Computed values

TaVO5 [Pmn21]
functional: GGA-PBEsol
formation energy per atom: -2.60 eV per atom

tetragonal scandium indium nitride Sc3InN4 [P4/mmm], uniaxial [100] strain of +2%
functional: PBE0
theoretical minimum direct energy gap: 1.980 eV

orthorhombic hafnium titanium carbide Hf3TiC4 [Cmmm]
functional: AM05
near-Fermi-level density of states (DOS, window half-width ≈ 0.2 eV): 0.145 states/eV per atom

B7N4P3 [R3m], -1.5% biaxial strain in the (0001) plane
functional: GGA-PBE
near-Fermi-level density of states (DOS, window half-width ≈ 0.4 eV): 0.057 states/eV per atom

orthorhombic Cu3Au3Sn2 intermetallic [Amm2]
functional: GGA-PBEsol
formation energy per atom: -0.03 eV per atom

tetragonal BaNi2GeIn [I4mm]
functional: GGA-PBE
ρ: 6.581 g/cc
mean NN distance: 2.618 Å
a: 4.426 Å
lattice parameter c: 11.39 Å
mean bond length between the In site and its 4 nearest neighbours: 2.573 Å

tetragonal potassium lanthanum tin oxide KLaSn2O6 [P4/mmm]
functional: GGA-PBE
ρ: 6.132 g/cc
mean NN distance: 2.209 Å
a: 4.095 Å
mean bond length between the Sn site and its 6 nearest neighbours: 2.069 Å

monoclinic SiCO4 [P21]
functional: WC
hole effective mass (harmonic mean over directions): 2.463 m0

orthorhombic Cd3PSb [Pmm2]
functional: PET-OMat-S (machine-learned potential)
mean atomic volume: 28.0 Å³/atom

MgSc2C2 [P-6m2], -0.5% biaxial strain in the (0001) plane
functional: GGA-PBE
ε⊥ (normal to the (0001) plane): 0.126 %

zinc-blende indium monoarsenide, ε_biax = -4.5% in the (001) plane
functional: GFN1-xTB (tight binding)
remark: without LO-TO splitting
highest phonon wavenumber at q = 0 (without LO–TO splitting): 245 cm^-1
observed: unstrained InAs (F-43m): highest zone-centre phonon 217 cm⁻¹ (at room temperature, by Raman scattering)

orthorhombic vanadium tungsten oxide VWO5 [Pmn21]
functional: GGA-PBEsol
mean atomic volume: 12.6 Å³/atom

sulvanite-type copper tantalum selenide, uniaxial [111] strain of -1.5%
functional: PET-OMat-S (machine-learned potential)
ΔE vs. the undeformed cell: 0.647 meV per atom
uniaxial stress (tension positive): -0.603 GPa

tetragonal CrFeZnGa intermetallic [P4mm]
functional: GGA-PBE
ρ: 7.498 g/cc
mean NN distance: 2.578 Å
a: 3.096 Å
lattice parameter c: 5.614 Å
mean bond length between the Ga site and its 14 nearest neighbours: 2.765 Å

trigonal CuGe2HfO5 [P3m1]
functional: rVV10
ρ: 5.766 g/cc
mean NN distance: 2.035 Å
a: 3.220 Å
lattice parameter c: 14.98 Å
mean bond length between the Cu site and its 3 nearest neighbours: 1.862 Å

monoclinic cobalt platinum silicide CoPtSi2 [Pm]
functional: DFT-LDA
theoretical band gap: 0.00 eV